{"formula": "ordered RbIn0.5Ga0.5AsH", "sg": "P3m1", "case": "superlattice, 3/3 stacking", "xc": "PET-OMAD-S (machine-learned potential)", "atomic volume [Å3/atom]": 24.2}
{"formula": "ordered Mg0.75Zn0.25Se0.5S0.5", "sg": "Pm", "case": "superlattice, 2/2 stacking", "xc": "DFT-HSE06", "atomic volume [Å3/atom]": 23.6}
{"formula": "ZrGaSn2", "sg": "I4/mmm", "xc": "DFT-r2SCAN", "atomic volume [Å3/atom]": 21.6}
{"formula": "Cu3Au-type TiPt3", "xc": "DFT-HSE06", "atomic volume [Å3/atom]": 14.9, "measured": "volume 14.80 Å³/atom (diffraction)"}
{"formula": "WNbSe4", "sg": "P-6m2", "xc": "GFN1-xTB (tight binding)", "atomic volume [Å3/atom]": 18.3}
{"formula": "AgSbTe", "sg": "Pnma", "xc": "DFT-PBEsol", "atomic volume [Å3/atom]": 32.0}
{"formula": "Zr2Ta2Pt4SiGe3", "sg": "P1", "case": "2 + 2 superlattice", "xc": "PET-OMAD-S (machine-learned potential)", "atomic volume [Å3/atom]": 16.0}
{"formula": "Y3GaC", "sg": "Pm-3m", "xc": "DFT-PBEsol", "atomic volume [Å3/atom]": 22.2}
{"formula": "Zr2NbVC2N2", "sg": "Pmm2", "case": "superlattice, 1/1 stacking", "xc": "DFT-r2SCAN", "atomic volume [Å3/atom]": 11.2}
{"formula": "galena (PbS)", "sg": "Fm-3m", "xc": "DFT-r2SCAN", "atomic volume [Å3/atom]": 26.7, "measured": "volume 26.06 Å³/atom (250 K, diffraction)"}
{"formula": "MnAsTe2", "sg": "R-3m", "case": "superlattice, 2/2 stacking", "xc": "DFT-PBEsol", "atomic volume [Å3/atom]": 23.0}
{"formula": "Ni2In3", "sg": "P-3m1", "xc": "SG4", "atomic volume [Å3/atom]": 17.3, "measured": "volume 17.65 Å³/atom (diffraction)"}
{"formula": "Rh3Mg2In", "sg": "P4/mmm", "xc": "PET-OMat-S (machine-learned potential)", "atomic volume [Å3/atom]": 15.8}
{"formula": "LaCuHgAu", "sg": "Amm2", "case": "1 + 1 superlattice", "xc": "PET-MAD-S 1.6 (machine-learned potential)", "atomic volume [Å3/atom]": 22.4}
{"formula": "MgPb2SnSe4", "sg": "C2/m", "xc": "DFT-HSE06", "atomic volume [Å3/atom]": 26.6}
{"formula": "Nb6TeS", "sg": "P-3", "case": "3 + 3 superlattice", "xc": "r2SCAN+SOC", "atomic volume [Å3/atom]": 17.3}
{"formula": "SrCaPd2Ga", "sg": "P2", "case": "superlattice, 2/2 stacking", "xc": "DFT-PBEsol", "atomic volume [Å3/atom]": 22.4}
{"formula": "YLuNb2O8", "sg": "P-1", "case": "2 + 2 superlattice", "xc": "DFT-PBEsol", "atomic volume [Å3/atom]": 11.9}
{"formula": "ordered AlSe0.5S0.5", "sg": "Cmmm", "case": "superlattice, 3/3 stacking", "xc": "DFT-r2SCAN", "atomic volume [Å3/atom]": 18.8}
{"formula": "AlB2-type CaSi2", "xc": "DFT-PBEsol", "atomic volume [Å3/atom]": 19.9, "measured": "CaSi2 (P-3m1): volume 22.25 Å³/atom (diffraction)"}
{"formula": "VZnAlGa", "sg": "Pmm2", "case": "superlattice, 2/2 stacking", "xc": "DFT-PBEsol", "atomic volume [Å3/atom]": 14.1}
{"formula": "Ca4CdSn2", "sg": "R-3m", "xc": "MACE-MPA-0 (machine-learned potential)", "atomic volume [Å3/atom]": 31.4}
{"formula": "FePdNi4", "sg": "P-3m1", "case": "superlattice, 1/1 stacking", "xc": "DFT-PBEsol", "atomic volume [Å3/atom]": 11.4}
{"formula": "HfPtCo2Ni2", "sg": "Imm2", "case": "superlattice, 3/3 stacking", "xc": "SevenNet-0 (machine-learned potential)", "atomic volume [Å3/atom]": 12.9}